When YAlGeTe (P-3m1) is calculated with DFT-r2SCAN, the shear modulus of elasticity is 16 GPa and the E is 40 GPa.

We ran r2SCAN+rVV10 on hexagonal TaSi2 and found that its shear modulus of elasticity is 160 GPa and its E is 378 GPa. Experiment gives it a shear modulus of 151 GPa (295 K, resonant ultrasound spectroscopy) and a Young's modulus of 359 GPa (295 K, resonant ultrasound spectroscopy).

We ran DFT-r2SCAN on Al4SiO8 (C2/m) and found that its shear modulus of elasticity is 119 GPa and its E is 300 GPa.

We ran DFT-r2SCAN on AgMg8Hg7Te16 (P-4) and found that its shear modulus of elasticity is 10 GPa and its E is 28 GPa.

When Ba2As7I (P213) is calculated with DFT-r2SCAN, the shear modulus of elasticity is 9 GPa and the E is 24 GPa.

We ran r2SCAN+rVV10 on CsTh2I5 (P-1) and found that its shear modulus of elasticity is 9 GPa and its E is 23 GPa.

We ran DFT-r2SCAN on TiMo3C3 (Pmma) and found that its shear modulus of elasticity is 187 GPa and its E is 464 GPa.

We ran DFT-r2SCAN on Na2HfTeO6 (P21/c) and found that its shear modulus of elasticity is 101 GPa and its E is 242 GPa.

We ran DFT-r2SCAN on Hf5SnN8 (C2/m) and found that its shear modulus of elasticity is 119 GPa and its E is 298 GPa.

When LiSc7Zn8 (Pm-3m) is calculated with DFT-r2SCAN, the shear modulus of elasticity is 47 GPa and the E is 116 GPa.

When K12Hg2AsTe5 (R-3m) is calculated with r2SCAN+rVV10, the shear modulus of elasticity is 8 GPa and the E is 21 GPa.

When Ni13Cu2Ge5 (P4/m) is calculated with DFT-r2SCAN, the shear modulus of elasticity is 93 GPa and the E is 243 GPa.

We ran DFT-r2SCAN on MgNi2Si2 (I4/mmm) and found that its shear modulus of elasticity is 31 GPa and its E is 85 GPa.

We ran DFT-r2SCAN on BaSc2Se4 (Cmcm) and found that its shear modulus of elasticity is 32 GPa and its E is 82 GPa.

We ran DFT-r2SCAN on Mg4AgPb3 (P4/mmm) and found that its shear modulus of elasticity is 11 GPa and its E is 30 GPa.

We ran DFT-r2SCAN on Al4CO4 (Cmc21) and found that its shear modulus of elasticity is 73 GPa and its E is 186 GPa.